First-principles data

* Sr2SnNbO6 (P4/mmm): SevenNet-l3i5 (machine-learned potential) (remark: without LO-TO splitting) top zone-centre optical mode 662 cm⁻¹
* YSc2Al3N6 (C2): PET-OMat-S (machine-learned potential) (remark: without LO-TO splitting) top zone-centre optical mode 687 cm⁻¹
* Al6PAs3Sb2 (P3m1): PET-OMat-S (machine-learned potential) (remark: without LO-TO splitting) top zone-centre optical mode 411 cm⁻¹
* Mg2HfSiO6 (R3): MACE-MPA-0 (machine-learned potential) (remark: without LO-TO splitting) top zone-centre optical mode 696 cm⁻¹
* PZT 50/50 (I4mm), +1.5% biaxial strain in the (001) plane, other dimensions held: DFT-PBEsol (remark: without LO-TO splitting) top zone-centre optical mode 776 cm⁻¹
* ordered Sn1.5Ge0.5C (P3m1): PET-OMat-S (machine-learned potential) (remark: without LO-TO splitting) top zone-centre optical mode 614 cm⁻¹
* OsGe (P213): PET-MAD-S 1.6 (machine-learned potential) (remark: without LO-TO splitting) top zone-centre optical mode 326 cm⁻¹
* CuAu-ordered Ga0.5Al0.5As: DFT-PBE (remark: without LO-TO splitting) top zone-centre optical mode 358 cm⁻¹
* Ti3Al (Fm-3m): MACE-MPA-0 (machine-learned potential) (remark: without LO-TO splitting) top zone-centre optical mode 325 cm⁻¹
* alpha-tin (Fd-3m): MACE-MPA-0 (machine-learned potential) (remark: without LO-TO splitting) top zone-centre optical mode 158 cm⁻¹ [measured: Sn (diamond cubic (alpha-Sn), Fd-3m): highest zone-centre phonon 198 cm⁻¹ (film, 300 K, Raman spectroscopy)]
* 4H-silicon carbide (P63mc), at 7.5 GPa: PET-MAD-S 1.6 (machine-learned potential) (remark: without LO-TO splitting) top zone-centre optical mode 938 cm⁻¹ [measured: SiC (3-layer polytype, F-43m) at ambient pressure: highest zone-centre phonon 795 cm⁻¹ (Raman)]
* Sn3SSe2 (P-3m1), at 4.5 GPa: MACE-MPA-0 (machine-learned potential) (remark: without LO-TO splitting) top zone-centre optical mode 211 cm⁻¹
* Sr2RuNbO6 (P4/mmm): MACE-MPA-0 (machine-learned potential) (remark: without LO-TO splitting) top zone-centre optical mode 586 cm⁻¹
* ordered Ca0.5Sr0.5O2 (I422): MACE-MPA-0 (machine-learned potential) (remark: without LO-TO splitting) top zone-centre optical mode 807 cm⁻¹
* ordered Mg0.5Zn0.5O (R3m), +0.5% biaxial strain in the (0001) plane: DFT-PBE (remark: without LO-TO splitting) top zone-centre optical mode 524 cm⁻¹
* trigonal tellurium (P3121), +2% uniaxial strain along [11-20], other dimensions held: PBE+D3(BJ) (remark: without LO-TO splitting) top zone-centre optical mode 128 cm⁻¹ [measured: unstrained Te (trigonal, P3121): highest zone-centre phonon 140 cm⁻¹ (300 K, Raman scattering)]